First-principles data

Cs2Se [P63/mmc, No. 194] (at 0.5 gigapascals) was studied in PBE (remark: without LO-TO splitting), where its maximum zone-center phonon frequency (no LO-TO splitting) equals 103 cm^-1.

Cl3RbV [P63/mmc, No. 194] ((0001) biaxial strain, ε = +0.75%) was studied in MACE-MPA-0 (machine-learned potential) (remark: without LO-TO splitting), where its maximum zone-center phonon frequency (no LO-TO splitting) equals 253 cm^-1.

HfGeO4 [P-4m2] was studied in PBEsol (remark: without LO-TO splitting), where its maximum zone-center phonon frequency (no LO-TO splitting) equals 739 cm^-1.

Within r2SCAN, hexagonal O3TiZn (remark: without LO-TO splitting) is found to have a maximum zone-center phonon frequency (no LO-TO splitting) of 705 cm^-1.

rhombohedral perovskite KNbO3 (-1% [0001] uniaxial strain) was studied in PBE (remark: without LO-TO splitting), where its maximum zone-center phonon frequency (no LO-TO splitting) equals 577 cm^-1. In experiments on unstrained KNbO3 (R3m), the highest zone-centre phonon is 600 cm⁻¹ (A1(TO) frequency).

MoP [P-6m2, No. 187] was studied in PET-OMat-S (machine-learned potential) (remark: without LO-TO splitting), where its maximum zone-center phonon frequency (no LO-TO splitting) equals 402 cm^-1. Measurements on it find a highest zone-centre phonon of 409 cm⁻¹ (single crystal, Raman at room temperature).

A sheet of SnGeSe4 was studied in PBEsol (remark: without LO-TO splitting), where its maximum zone-center phonon frequency (no LO-TO splitting) equals 284 cm^-1.

Within SCAN, HgTe [F-43m] (remark: without LO-TO splitting) is found to have a maximum zone-center phonon frequency (no LO-TO splitting) of 92 cm^-1. When HgTe (zinc blende, F-43m) is measured, the highest zone-centre phonon is 116 cm⁻¹ (film, 1.5 K, resonant Raman scattering).